Simulation summary

hcp Zn by HSEsol, Reuss's bound, as under hydrostatic pressure => bulk elastic modulus 66 GPa; vs measured: bulk modulus = 63 GPa (hcp, 300 K, synchrotron XRD in diamond-anvil cell)
α-CuInSe₂ by r2SCAN+rVV10 => bulk elastic modulus 65 GPa; vs measured: bulk modulus = 72 GPa (X-ray diffraction in a diamond anvil cell)